Calculated properties

Crystal & Symmetry & System & Theory & Remark & Average volume per atom [A^3/atom] & observed \\
\hline
Cl1 F2 V1 & P4/mmm, no. 123 & +0.5% biaxial strain in the (110) plane & PET-OMat-S (machine-learned potential) & - & 19 & - \\
O3-NaCrO₂ & - & - & DFT-r2SCAN & not the ground state & 10 & - \\
BaFe9P5 & P63/mmc & - & DFT-PBE & - & 13 & - \\
Ni20 P6 Pr1 Sm2 & Fm3̄m, no. 225 & - & DFT-PBE & - & 13 & - \\
ordered Ge₀.₅Sn₀.₅O₂ & Cmmm, no. 65 & - & DFT (LDA) & - & 10 & - \\
B2 ZrRu & - & - & DFT-PBEsol & - & 17 & volume = 17.21 Å³/atom (diffraction) \\
Hf2CB & R-3m & - & DFT (LDA) & - & 13 & - \\
Se2 Sn1 & P4₂/mnm, no. 136 & - & DFT-PBE & - & 30 & Se2 Sn1 (P-3m1): volume = 25.73 Å³/atom (diffraction) \\
As1 Ga5 N1 P3 & Cm, no. 8 & - & GFN1-xTB (tight binding) & - & 21 & - \\
In3GaP2As2 & Amm2 & at 1 GPa & DFT-PBEsol & - & 25 & - \\
Al1 Fe1 La2 O6 & Fm3̄m, no. 225 & - & PBEsol+U & doubtful & 11 & - \\
Co6 Ta1 W1 & P4/mmm, no. 123 & - & vdW-DF-cx & - & 11 & - \\